Computed values

The (110) surface of zinc-blende InP (F-43m) (10.5 Å film) was studied in SCAN, where its calculated VBM–CBM gap equals 1.31 eV. Measurements on bulk InP (zinc-blende, F-43m) find a band gap of 1.29 eV.
Within HSE06@PBE, the (110) surface of zinc-blende GaP (F-43m) (11.5 Å film) is found to have a calculated VBM–CBM gap of 1.79 eV. As measured, bulk GaP (zinc-blende, F-43m) has a band gap of 2.3 eV (indirect).
Within PBE, the (110) surface plane of rocksalt LiH (9.8 Å film) is found to have a calculated VBM–CBM gap of 2.95 eV.
Within PBEsol+U, HfSnTi2O8 (C2) is found to have a calculated VBM–CBM gap of 2.52 eV.
Within PBEsol, β-GaAlO₃ is found to have a calculated VBM–CBM gap of 2.90 eV. As measured, GaAlO3 (alloy, R-3c) has a band gap of 6.45 eV (film, XPS energy-loss onset).
The (11-20) surface of Si2GeSn (R3m) (6.2 Å film, hydrogen-capped) was studied in HSE06, where its calculated VBM–CBM gap equals 2.11 eV.
Within HSE06, the (112̄0) surface plane of Na₆SbBi (P6̄m2) (5.4 Å film) is found to have a calculated VBM–CBM gap of 0.80 eV.
Within PBEsol, the (11-20) surface of Al2PAs (P3m1) (5.9 Å film) is found to have a calculated VBM–CBM gap of 1.03 eV.
Within LDA (VWN), TaWMo₂ (Fm3̄m) is found to have a calculated VBM–CBM gap of 0.00 eV.
Within RPBE, Ga₂AlInO₆ (R3) is found to have a calculated VBM–CBM gap of 2.51 eV.
The (110) surface plane of Al (Fm3̄m) (5.7 Å film) was studied in PBE+D3(BJ), where its calculated VBM–CBM gap equals 0.00 eV. When bulk Al (Fm-3m) is measured, the band gap is 0 eV (a metal, no gap).
TiSiO4 (F-43m) was studied in r2SCAN, where its calculated VBM–CBM gap equals 4.58 eV.
LuScY₂O₆ (Cm) was studied in r2SCAN, where its calculated VBM–CBM gap equals 4.50 eV.
The (112̄0) surface plane of HgZnS₂ (P3m1) (3.9 Å film) was studied in HSE06@PBE, where its calculated VBM–CBM gap equals 3.24 eV.
Within PBEsol, the (100) surface plane of LaCoSi (P4/nmm) (8.0 Å film) is found to have a calculated VBM–CBM gap of 0.00 eV.
Within GW (G₀W₀@PBEsol), SnSi (F4̄3m) is found to have a calculated VBM–CBM gap of 0.80 eV.
Within PBEsol, a sheet of Al4Te2SeS is found to have a calculated VBM–CBM gap of 1.60 eV.
Within PBE, the (0001) surface plane of La₂O₃ (P3̄m1) (5.9 Å film) is found to have a calculated VBM–CBM gap of 3.85 eV. In experiments on bulk La2O3 (P-3m1), the band gap is 6.0 eV.
Within PBEsol0, the (001) surface plane of CuZn₂As₂O₈ (P1̄) (12.6 Å film) is found to have a calculated VBM–CBM gap of 4.59 eV.
The (100) surface plane of Si₃CGe₂ (I4̄m2) (7.2 Å film) was studied in rev-vdW-DF2, where its calculated VBM–CBM gap equals 0.00 eV.
Sr2MgB2O6 (C2/m) was studied in HSE06@PBE, where its calculated VBM–CBM gap equals 6.40 eV. Experimentally, it has an optical gap of 7.21 eV (single crystal, UV cut-off edge in transmission).
TaNb₂Ge₆ (C222) was studied in r2SCAN, where its calculated VBM–CBM gap equals 0.00 eV.
The (110) surface plane of TlI (Fm3̄m) (15.1 Å film) was studied in PBE0@PBE, where its calculated VBM–CBM gap equals 3.79 eV. In experiments on bulk TlI (Cmcm), the band gap is 2.79 eV.
A sheet of 1T-HfSe2 (P-3m1) (2 layers) was studied in HSE06@PBE, where its calculated VBM–CBM gap equals 1.20 eV. In experiments on HfSe2 (P-3m1), the band gap is 1.13 eV (n-type).
Within PBE, a (100) surface slab of TaGa₂Al (about 8 Å thick) is found to have a calculated VBM–CBM gap of 0.00 eV.
Within LDA, LuTaS₂Se₂ (Pm) is found to have a calculated VBM–CBM gap of 0.00 eV.
The (001) surface plane of B1 YN (4.9 Å film) was studied in PBE, where its calculated VBM–CBM gap equals 0.65 eV. Experiment gives bulk YN (Fm-3m) a band gap of 1.5 eV.
A two-dimensional crystal of In₂SeS (Cm) (2 layers) was studied in HSE06@PBE, where its calculated VBM–CBM gap equals 1.90 eV.
Within HSE03, a (100) surface slab of ZrO₂ (about 9 Å thick) is found to have a calculated VBM–CBM gap of 4.05 eV.
The (100) surface plane of LiGaS₂ (Pna2₁) (16.4 Å film) was studied in PBE0@PBE, where its calculated VBM–CBM gap equals 4.37 eV. In the lab, bulk LiGaS2 (Pna21) shows a band gap of 3.93 eV (300 K, optical absorption).
TaNb₂W₃C₅ (Cm) was studied in vdW-DF-cx, where its calculated VBM–CBM gap equals 0.00 eV.
The (110) surface plane of zincblende GaN (F4̄3m) (9.7 Å film) was studied in HSE06@PBE, where its calculated VBM–CBM gap equals 2.62 eV. Measurements on bulk GaN (zincblende, F-43m) find a band gap of 3.27 eV (direct).